formula, symmetry, system, method, remark, result, lab value
In₆P₂As₃Sb, "P3m1, No. 156", -, GGA-PBEsol, "metallic, and in good metals electrons carry most of the heat; the lattice part leaves out scattering by electrons, so may be too high", "lowest optical phonon frequency at Γ (imaginary shown as negative) 25.31 1/cm; average lattice thermal conductivity at 300 K 9.147 W/(m·K); κ_L (⊥ c, 300 K) 10.32 W/(m·K); isotopically pure lattice thermal conductivity κ_pure at 300 K, averaged over x, y and z 9.166 W/(m·K)", -
NaTlSe2S, Cm, -, PET-OMAD-S (machine-learned potential), doubtful: it relaxed to a cell whose proportions differ from the given one's by over 8%; without LO-TO splitting, highest phonon wavenumber at q = 0 (without LO–TO splitting) 312 1/cm, -
Sc₃Pd₂Zn₃, "P6̄2m, No. 189", -, HSE06, -, density of states within about 0.2 eV of the Fermi energy 0.545 states/eV per atom, -
Cd₂MgZn₃Te₆, "P1, No. 1", -, TASK, -, calculated electronic band gap 2.44 eV, -
Ga₂AlP₃, "Pmm2, No. 25", -, PET-OMAD-S (machine-learned potential), -, "average lattice thermal conductivity at 300 K 35.80 W/(m·K); isotopically pure lattice thermal conductivity κ_pure at 300 K, averaged over x, y and z 36.55 W/(m·K)", -
TaGa₂Al₃, "P4̄m2, No. 115", -, r²SCAN, without LO-TO splitting, highest phonon wavenumber at q = 0 (without LO–TO splitting) 325 1/cm, -
Ca2La4CoNi3, Cm, +2% biaxial strain in the (001) plane, r²SCAN, -, lattice parameter a 8.287 Å; unit-cell parameter b 7.905 Å; lattice parameter c 8.489 Å; theoretical density 5.362 g cm⁻³; ⟨d_NN⟩ 2.868 Å; shortest bond length from Ca to its first coordination sphere 3.313 Å, -
Mg₂Si, "Fm3̄m, No. 225", "-3.6% uniaxial strain along [001], other dimensions held", r²SCAN, -, calculated lowest direct band-gap energy E_dir 2.437 eV, "unstrained Mg2Si (Fm-3m): smallest direct gap = 2.17 eV (roughly, at 77 K, by reflectivity)"
BaW₂S₆, "C2/m, No. 12", -, LDA, -, average electron effective mass 0.57 m_0, -
Ta5Ti3C4, Cm, -, r²SCAN, -, formation enthalpy -0.74 eV/atom, -
CsRbLi₂Br₂Cl₂, "Amm2, No. 38", -, GGA-PBEsol, -, formation enthalpy -1.84 eV/atom, -
Zn₂MoWS₈, "P2, No. 3", -, optB88-vdW, -, enthalpy of mixing ΔH_mix from the P2/c end members ZnMoS₄ and ZnWS₄ -0.230 meV atom⁻¹, -